First-principles data

| crystal | space group | case | method | result | experimental value |
|---|---|---|---|---|---|
| P₂S₆Zn₂ | C2/m, #12 | - | DD-r2SCANH with spin-orbit coupling | calculated bandgap 3.63 eV | band gap 3.5 eV |
| Cs₆F₇O₁₁SbTe₅ | P-1, #2 | - | derived from HSE06, and from the study of self-trapping (r2SCAN+rVV10, with the carrier's self-interaction removed), with any spin-orbit correction | calculated band gap (including any spin-orbit correction) minus the self-trapped hole level depth 1.82 eV | - |
| Zr10Rh9Bi10 | C222 | - | DFT-r2SCAN | net spin moment 0.00 μB per atom | - |
| GaMoO₃ | C2/c, #15 | - | HSE06, on the structure from r2SCAN+U, of the electrons alone, at long wavelengths | birefringence Δn 0.120; refractive index n 2.030 | - |
| Ge₈Hf₇Pt₈Sc | F-43m, #216 | - | DFT-r2SCAN | bulk modulus B 159 GPa | - |
| melilite-type Ba₂Ge₂MgO₇ | - | face: (0 0 1) | a search for surface states (r2SCAN) | calculated extension of filled surface states into the gap from the valence band edge 0.08 eV | - |
| MgRh2Ga | P63/mmc | (10-16) surface | DFT-r2SCAN | surface energy 1.55 J/m^2 | - |
| CHf₂N₂Zr | Immm, #71 | - | DFT-r2SCAN | density ρ 11.20 g/cc; cohesion energy 7.62 eV per atom; DOS at the Fermi level 0.266 per eV per atom | - |
| Lu16O23 | P1 | - | DD-r2SCANH with spin-orbit coupling | DD-r²SCANH direct–fundamental gap difference Eg,dir − Eg 0.06 eV | - |
| Ba₂Si₄Sr (101) surface | P4₂/mnm, #136 | - | DFT-r2SCAN | work function φ 2.76 eV | - |
| PtTa₄Zn₂ (11-23) surface | P6₂22, #180 | - | DFT-r2SCAN | surface energy 2.43 J/m^2 | - |
| NbPdTe₅ | Pnma, #62 | - | r2SCAN+rVV10 | bulk modulus B 36 GPa | - |
| Al3AsP2 | Cmc21 | (110) surface | r2SCAN+rVV10 | surface energy 0.99 J/m^2 | - |
| Li2CaLuMgAlN4 | Pc | - | DFT-r2SCAN | density ρ 4.93 g/cc; formation energy ΔEcp relative to the most competing phases 30 meV atom⁻¹; cohesion energy 4.64 eV per atom | - |
| Cs₂Sn₂Te₃ | I2₁3, #199 | - | r2SCAN+rVV10 | density ρ 3.90 g/cc; formation energy ΔEcp relative to the most competing phases 148 meV atom⁻¹; cohesion energy 2.93 eV per atom | - |
| CaYNi4Si4 | P4mm | - | DFT-r2SCAN | elastic shear modulus 68 GPa; Young modulus 175 GPa | - |